Calculated properties

| crystal | space group | case | theory | remark | calculated band gap [eV] | lab value |
|---|---|---|---|---|---|---|
| W2Pt5Cu2 | I4/mmm, #139 | - | r2SCAN meta-GGA | - | 0.00 | - |
| ThAgZn | P63/mmc | - | r2SCAN meta-GGA | - | 0.00 | - |
| BaSi2O5 | Pnma, #62 | - | HSE06 hybrid DFT | - | 6.61 | - |
| Dy3YN4 | P63/mmc, #194 | - | r2SCAN meta-GGA | 4f levels left out | 0.97 | - |
| NaSrInO3 | C2/m, #12 | - | r2SCAN meta-GGA | - | 3.07 | - |
| KBa7Bi3Te3 | R3 | - | HSE06 hybrid DFT | - | 1.59 | - |
| BiRhSn11Ge3O32 | Fmm2, #42 | - | HSE06 hybrid DFT | - | 1.30 | - |
| BPSeS2 | P-1 | - | r2SCAN+rVV10 | - | 2.79 | - |
| Ba6VMo5O24 | P-1 | no spin | r2SCAN+U | - | 3.38 | - |
| NaLi2Al3Sb2Te2Br2 | P-4m2, #115 | - | HSE06 hybrid DFT | - | 2.17 | - |
| Ac2ZnO4 | Pnma, #62 | - | HSE06 hybrid DFT | - | 3.85 | - |
| TiW7Se8S8 | P3m1, #156 | - | HSE06 hybrid DFT | - | 0.00 | - |
| Cs12Ag6Bi5AuCl36 | C2/m, #12 | - | HSE06 hybrid DFT | - | 1.28 | - |
| CaBe31Te32 | P-43m, #215 | - | HSE06 hybrid DFT | - | 2.70 | - |
| CaHgMo2O8 | P2/c, #13 | - | r2SCAN+rVV10 | - | 2.18 | - |
| pyrochlore Pb2Os2O7 | - | - | HSE06 hybrid DFT | - | 0.18 | - |
| Tl2S | Fd-3m, #227 | - | r2SCAN+rVV10 | - | 0.55 | Tl2S (R-3): band gap = 1.0 eV (approximate) |
| LiCuAlBS4 | Pc, #7 | - | HSE06 hybrid DFT | - | 3.65 | - |
| GaAl2P3 | Cmc21 | - | r2SCAN meta-GGA | - | 2.01 | - |
| Bi3Sb3F22 | P1, #1 | - | HSEsol | - | 5.28 | - |
| BaMn2Sb2 | I4/mmm, #139 | - | HSE06 hybrid DFT | - | 0.78 | band gap = 0.41 eV (tetragonal ThCr2Si2-type, four-probe electrical resistivity) |
| ZnBe2N2 | R-3m, #166 | - | r2SCANh | - | 1.69 | - |
| rock-salt CdS | Fm-3m, #225 | - | r2SCANh | - | 1.33 | CdS (phase not stated): band gap = 2.43 eV (298 K, direct, bulk value) |
| Ag2MoO4 | Fd-3m, #227 | - | HSE06 hybrid DFT | - | 3.59 | optical gap = 3.38 eV (the highest of five samples, the lowest being 3.30 eV, at an unstated temperature, by diffuse reflectance, on a powder) |
| MoSb2O8 | P21, #4 | - | HSE06 hybrid DFT | - | 2.88 | - |
| BiRhTe | P3m1, #156 | - | r2SCAN+D4 | - | 0.00 | - |
| CsBa6ScRu4O18 | P3m1, #156 | - | r2SCAN+rVV10 | - | 0.48 | - |
| Sr3HfO5 | P4/mbm, #127 | - | HSE06 hybrid DFT | - | 5.15 | - |
| Zr8W16O63Se | R3, #146 | - | HSE06 hybrid DFT | - | 3.50 | - |
| PbSn(BO3)2 | R-3, #148 | - | HSE06 hybrid DFT | - | 4.91 | - |
| PbTeO4 | C2/c | - | HSE06 hybrid DFT | - | 3.21 | - |
| RuBe2H6 | C2/m | - | HSE06 hybrid DFT | - | 3.10 | - |